First-principles data

[PBEsol+D3] sodium sulfhydrate (NaHS) (P2_1/m): atomic volume = 15.9 Å³ per atom
[r2SCAN+rVV10+SOC] gallium germanium telluride (GaGeTe) (C2/m): theoretical band gap = 0.44 eV
[r2SCAN meta-GGA] Cd3MnSe4 (R3m) (remark: not the ground state): electron effective mass = 0.09 m_0
[rSCAN] TiNiCuIn (F-43m): atomic volume = 14.3 Å³ per atom
[HSE06 hybrid DFT] Cu2HgSiSe4 (I-42m): harmonic mean of the directional hole effective masses = 0.320 m_0
[MS2] Ti6Si2P (P-62m): near-Fermi-level density of states (DOS, window half-width ≈ 0.2 eV) = 0.378 states/eV per atom
[HISS] TiNbGe2As2 (P4mm): wavenumber of the lowest-lying optical phonon at the Brillouin zone centre (negative if imaginary) = 110.7 cm⁻¹
[r2SCAN+rVV10] Zr3Sn (P6_3/mmc): E_form = -0.43 eV per atom
[rev-vdW-DF2] Rb2SrSnTe4 (I-42m): theoretical band gap = 0.87 eV
[DFT (PBEsol)] MgCdHg2S4 (Cm): electron effective mass = 0.07 m_0
[r2SCAN meta-GGA] GaAuBi2 (R3m): atomic volume = 32.1 Å³ per atom
[DFT (PBEsol)] BaSiCl5F (I4mm): average high-frequency dielectric constant = 2.565, mean long-wavelength refractive index = 1.601, birefringence (n_e − n_o) = -0.085
[r2SCAN meta-GGA] CoNi3 (R-3m): magnetic moment per atom = 0.99 μB per atom; vs experimental value: Co0.25Ni0.75 (alloy, fcc, Fm-3m): saturation moment per atom = 0.876 μB (298 K)
[HSE06 hybrid DFT] ZnCd2Se3 (P3m1): theoretical lowest direct bandgap = 1.609 eV; vs experimental value: ZnCd2Se3 (alloy, P63mc): band gap = 1.99 eV (295 K, photoluminescence)
[DFT (PBEsol)] BaPt4In (F-43m): bulk modulus B = 147 GPa
[SCAN] Au2Al (I4/mcm), on the lattice of Au2In: theoretical band gap = 0.00 eV; vs experimental value: unstrained Au2Al (phase not stated): band gap = 0 eV (metallic, no gap)
[HSE06 hybrid DFT] ZrCoBi (F-43m), -2% uniaxial strain along [110]: theoretical band gap = 1.18 eV
[SCAN0] B2CSe (I-42d), at 5 GPa: theoretical band gap = 2.42 eV
[r2SCAN+D3(BJ)] CaGa2Bi2O7 (R32): average high-frequency dielectric constant = 3.750, mean long-wavelength refractive index = 1.937, birefringence (n_e − n_o) = -0.171
[DFT-LDA] TaPd (P4/mmm): atomic volume = 15.4 Å³ per atom
[HSE06 hybrid DFT] Na6AgAuO2 (P-6m2) (remark: without LO-TO splitting): highest Γ-point phonon frequency = 510 cm⁻¹
[optB86b-vdW] Cd3BeSeTe3 (R3m): theoretical band gap = 0.40 eV
[r2SCAN meta-GGA] BiAlO3 (R3c), on the lattice of InAlO3: theoretical lowest direct bandgap = 3.327 eV
[r2SCAN meta-GGA] Heusler HfRu2Sn (Fm-3m): atomic volume = 16.4 Å³ per atom